DFT results

When hexagonal Mg2Al2O5 [P6_3/mmc, #194] is calculated with SCAN (remark: doubtful: it includes the strain energy of another functional's geometry), the formation enthalpy is -3.1 eV per atom.

We ran r2SCAN on hexagonal TaCoRu [P6_3/mmc, #194] and found that its density ρ is 13.88 g cm⁻³, its mean nearest-neighbour distance is 2.506 Å, its lattice constant a is 4.223 Å, its lattice constant c is 5.282 Å and its average Ru-site bond length (12 nearest neighbors) is 2.751 Å.

We ran PBEsol on Rb2LaYO4 [P2/m] and found that its direction-averaged hole mass m_h (harmonic mean) is 1.076 m_0 and its 50th-percentile optical transition energy is 8.601 eV.

When monoclinic B2Al3AsSb4 [Cm, #8] is calculated with r2SCAN, the atomic volume is 24 Å³ per atom.

We ran PBEsol on orthorhombic Zn3P2O8 [Cmce, #64] and found that its formation enthalpy is -2.0 eV per atom. Measurements on Zn3P2O8 (phase not stated) find a formation enthalpy of -2892 kJ/mol (298 K).

We ran PBEsol+SOC on tetragonal Mn2IrCo2PtAl2 [P-4m2, #115] and found that its net magnetization is 1.1 μB per atom.

When tetragonal Ag2BaNb2O7 [I4/mmm, #139] is calculated with TPSS, the conduction-band effective mass is 0.49 m_0.

When orthorhombic Cu2CdSiSe2Te2 [Fmm2, #42] (-2.25% biaxial strain in the (100) plane) is calculated with r2SCAN, the computed band-gap energy is 0.5 eV.

When triclinic C8H14O4 [P1, #1] (at 1.5 GPa) is calculated with SOGGA11 (remark: doubtful), the conduction-band effective mass is 7.87 m_0.

We ran MS2 on Pb2FeTaO6 [P4/mmm] (-3.6% biaxial strain in the (110) plane) (remark: not the ground state; doubtful: the run may have ended in a false, metastable or unconverged electronic or spin state) and found that its mean density of states in a window of roughly ±0.2 eV centred on E_F is 0.229 states/eV per atom, its spin polarization around the Fermi energy is -99.96 %, its maximum site-projected spin moment is 0.825 Bohr magnetons, its strain energy per atom is 43.47 meV/atom and its average in-plane normal stress (+ tensile, − compressive) is -14.20 GPa. Measurements on unstrained Pb2FeTaO6 (alloy, R3m) find an ordered moment of 3.08 μB (for Fe, 10 K, neutron powder diffraction).

When orthorhombic Ti6Nb3FeRu2 [Cmmm, #65] (-4.5% uniaxial strain along [100]) is calculated with HISS, the mean density of states in a window of roughly ±0.4 eV centred on E_F is 0.512 states/eV per atom.

We ran r2SCAN+SOC on orthorhombic Zr2TiCo2Si3 [Cmc2_1, #36] and found that its mean density of states in a window of roughly ±0.4 eV centred on E_F is 0.731 states/eV per atom.

When stannite Cu2HgSiTe4 (-2% uniaxial strain along [100]) is calculated with HSE06, the computed minimum vertical band gap is 0.857 eV, the strain energy per atom is 1.496 meV/atom and the axial stress under uniaxial loading (tensile positive) is -0.771 GPa.

We ran TPSS on hexagonal Hf2ZrCr3N6 [P-62m, #189] and found that its atomic volume is 10 Å³ per atom.

When tetragonal Pb4MnSe2Te3 [I4mm, #107] (-1.2% biaxial strain in the (001) plane) is calculated with PBEsol (remark: not the ground state), the net magnetization is 0.5 μB per atom.

When rhombohedral MoGaO2 [R-3m, #166] is calculated with PBEsol+DMFT, the largest local d moment surviving at long times in the paramagnet is 0.094 Bohr magnetons, the largest instantaneous d-shell magnetic moment is 1.624 Bohr magnetons and the quasiparticle mass enhancement factor m*/m_b is 1.141.

We ran r2SCAN+D4 on triclinic PN2Br5 [P1, #1] and found that its formation enthalpy is -0.4 eV per atom.

When rhombohedral Nb7Ir [R-3m, #166] is calculated with LDA, the mean density of states in a window of roughly ±0.4 eV centred on E_F is 0.851 states/eV per atom.

We ran MGGAC on tetragonal Ir8Ge [I4/mmm, #139] (+3% biaxial strain in the (110) plane) and found that its computed band-gap energy is 0.0 eV.

We ran HSE06+D3(BJ) on monoclinic C6H6N2OTe2 [P2_1, #4] (remark: doubtful) and found that its conduction-band effective mass is 7.04 m_0.

We ran PET-OMAD-S (machine-learned potential) on NiTi [P-3] (-2% biaxial strain in the (0001) plane) and found that its atomic volume is 13 Å³ per atom. In experiments on unstrained NiTi (P-3), the volume is 13.66 Å³/atom (diffraction).

When orthorhombic VPtGa [Cmcm, #63] (-4.5% uniaxial strain along [010]) is calculated with HSE06, the net magnetization is 0.0 μB per atom.

When rhombohedral Sc3S2 [R-3m, #166] (-4.5% biaxial strain in the (10-10) plane, other dimensions held) is calculated with LDA, the computed band-gap energy is 0.0 eV.

We ran PBEsol on trigonal In4NPBi2 [P3m1, #156] (at 2 GPa) and found that its atomic volume is 24 Å³ per atom.